First-principles data

Crystal	Space group	System	measured	Method	Remark	Computed band gap [eV]
Nb	Im-3m	-	band gap 0 eV (a metal, no gap)	hybrid DFT (HSE06)	-	0.00
HfZrO4	P2/c	-	-	DD-r²SCANH	-	6.94
PbCd2Te3	Pmn2_1	-	-	DFT (LDA)	-	1.13
HfFe2Sn	Fm-3m	-	-	DFT-PBEsol	-	0.00
half-Heusler ZrRhBi	-	-	-	hybrid DFT (HSE06)	-	1.35
CdHgS2	R3m	on the lattice of CdHgSe2	-	r²SCANh	-	0.80
Cd2Sb2O7	C2/m	-	-	hybrid DFT (HSE06)	-	2.73
CuGaSeTe	I2_12_12_1	(100) biaxial strain, ε = +0.8%	CuGaSeTe (I-42d): band gap 1.4 eV (film, optical transmittance and reflectance)	hybrid DFT (HSE06)	-	1.17
Cs2RbMg3H9	R-3m	uniaxial strain ∥ [11-20]: -2%	-	hybrid DFT (HSE06)	-	3.84
As2O2S	C2/c	-	-	DFT (r2SCAN)	doubtful: it relaxed to a cell whose proportions differ from the given one's by over 8%	2.28
MoAs2	Pa-3	-	MoAs2 (C2/m): band gap 0 eV (a metal, no gap)	hybrid DFT (HSE06)	-	0.00
Y2In2Se5S	Cm	-	-	HSE06+D3(BJ)	-	1.38